IrSiO4 (Cmcm)
functional: r2SCAN
enthalpy of formation: -1.70 eV atom⁻¹

silver hafnium selenide AgHf2Se4 (P2/m)
functional: r²SCAN+rVV10
V/N: 23.8 Å³/atom

manganese vanadium nitride MnV11N6 (Cm)
functional: r2SCAN
enthalpy of formation: -1.02 eV atom⁻¹

LuVBi2 (P-3m1)
functional: r²SCAN+rVV10
theoretical density: 9.96 g/cm³
energy above the lowest-energy combination of other phases: 46 meV/atom
cohesive energy of the solid: 4.09 eV atom⁻¹
N(EF): 0.41 per eV per atom

titanium ruthenium germanide TiRuGe (Pnma)
functional: r2SCAN
V/N: 15.2 Å³/atom

NiSbSi2 (P-3)
functional: r²SCAN+rVV10
enthalpy of formation: -0.20 eV atom⁻¹

MgHgZn2Te4 (I-42m)
functional: r²SCAN+rVV10
rigidity modulus: 18 GPa
tensile modulus: 47 GPa

indium tungsten nitride In2WN4 (R-3)
functional: r2SCAN
net spin moment: 0.00 Bohr magnetons per atom

gold chromium tin telluride AuCrSnTe5 (Pm)
functional: r²SCAN+rVV10
enthalpy of formation: -0.24 eV atom⁻¹

tin niobium fluoride SnNbF6 (Cmce)
functional: r²SCAN+rVV10
theoretical bandgap energy: 2.59 eV

La3N10Sr2Ti2V2 (I4/mmm), double counting: fixed, bands: pbesol, kelvin: 600
functional: PBEsol+DMFT at 600 K with a fixed double counting
percentage of magnetic-ion-derived states at the poorer edge of the DMFT gap Eg, reported as 0 if Eg is zero or set by a wide band: 0.00 %

ScCo2Sn (Fm-3m)
functional: r2SCAN
rigidity modulus: 88 GPa
tensile modulus: 213 GPa

barium iron palladium germanide Ba2Fe3PdGe4 (P4_2/mcm)
functional: r2SCAN
enthalpy of formation: -0.35 eV atom⁻¹

In2MoO5 (P1)
functional: r²SCAN+U
enthalpy of formation: -1.91 eV atom⁻¹

GaP4Si2Zn (C2)
functional: r²SCAN+rVV10
enthalpy of formation: -0.34 eV atom⁻¹

manganese iron boride Mn2FeB2 (P4/mbm), double counting: fixed, bands: pbesol, kelvin: 600
functional: PBEsol+DMFT at 600 K with a fixed double counting, paramagnetic
paramagnetic DMFT band gap: 0.0 eV
DMFT mass enhancement: 3.36
linear specific-heat coefficient γ (DMFT, per f.u.): 86.7 mJ/(mol K²)
long-lived local magnetic moment (DMFT): 1.37 Bohr magnetons
DMFT instantaneous local magnetic moment: 2.32 Bohr magnetons

CoZn2Sn (P42/mnm), (001) surface, no spin
functional: r²SCAN+rVV10
specific surface energy: 1.33 J/m2

Bi2O3 (R3m)
functional: r2SCAN
theoretical density: 5.68 g/cm³
energy above the lowest-energy combination of other phases: 179 meV/atom
cohesive energy of the solid: 3.72 eV atom⁻¹
experimental value: Bi2O3 (monoclinic, P21/c): cohesive energy 3.573 eV per atom (0 K); Bi2O3 (α, P21/c): density 9.39 g/cm³

cobalt silicide Co4Si7 (R-3m), (01-12) facet, nonmagnetic calculation
functional: r2SCAN
specific surface energy: 1.73 J/m2

lanthanum gold silicide La3Au5Si2 (P-6m2), nonmagnetic calculation
functional: r2SCAN
V/N: 23.7 Å³/atom

nickel ruthenium tantalum telluride Ni4RuTa3Te4 (P2/m)
functional: r²SCAN+rVV10
compression modulus: 61 GPa

intermetallic Ni7Zn (Fm-3m)
functional: PBEsol
largest local moment: 0.53 Bohr magnetons
magnetic polarization J: 0.45 T
Fermi-level spin polarization magnitude: 64 %
energy gain of the FM state over the most stable alternative spin configuration: 24 meV per magnetic atom

LiAlO2 (lithium aluminium oxide) (I-42d)
functional: r²SCAN+rVV10
rigidity modulus: 60 GPa
tensile modulus: 151 GPa

barium yttrium tungsten telluride BaY2WTe6 (P-1)
functional: r2SCAN
theoretical density: 5.97 g/cm³
energy above the lowest-energy combination of other phases: 89 meV/atom
cohesive energy of the solid: 4.43 eV atom⁻¹

CN2Ti (P2/c)
functional: r2SCAN
theoretical bandgap energy: 0.00 eV

manganese hafnium tantalum nitride MnHf2TaN5 (C2)
functional: r2SCAN
theoretical density: 9.71 g/cm³
energy above the lowest-energy combination of other phases: 31 meV/atom
cohesive energy of the solid: 6.74 eV atom⁻¹

Al2GeSb2 (Pmn2_1)
functional: r²SCAN+rVV10
net spin moment: 0.00 Bohr magnetons per atom

CrAs (chromium monoarsenide) (P6_3/mmc), (10-11) facet
functional: r2SCAN
work function Φ: 4.32 eV

zinc gallium oxide Zn2Ga2O5 (C2/m)
functional: r2SCAN
theoretical lowest direct bandgap: 1.97 eV

CuO6SbTi2 (P-3)
functional: r²SCAN+rVV10
V/N: 12.7 Å³/atom

Ba2ZnZrS5 (Cm)
functional: r2SCAN
theoretical density: 4.30 g/cm³
energy above the lowest-energy combination of other phases: 61 meV/atom
cohesive energy of the solid: 4.78 eV atom⁻¹

L12 MnPt3
functional: r2SCAN
net spin moment: 1.14 Bohr magnetons per atom
experimental value: net moment 1.01 μB/atom (give or take 0.08, on a bulk sample)